{"compound": "Al4CuAg", "space_group": "P4/mcc", "method": "vdW-DF-cx", "volume [Å³ per atom]": 16.3}
{"compound": "InEu3O", "space_group": "Pm-3m", "method": "SevenNet-0 (machine-learned potential)", "volume [Å³ per atom]": 25.8}
{"compound": "CoSi2", "space_group": "I4/mcm", "system": "at a pressure of 3 GPa", "measured": "CoSi2 (Fm-3m) at ambient pressure: volume = 12.87 Å³/atom (diffraction)", "method": "GFN1-xTB (tight binding)", "volume [Å³ per atom]": 12.8}
{"compound": "CuSiO3", "space_group": "Pmma", "system": "(001)-plane biaxial strain: +1%", "measured": "unstrained CuSiO3 (R-3): volume = 15.50 Å³/atom (diffraction)", "method": "SevenNet-0+D3(BJ) (machine-learned potential)", "remark": "not the ground state", "volume [Å³ per atom]": 11.5}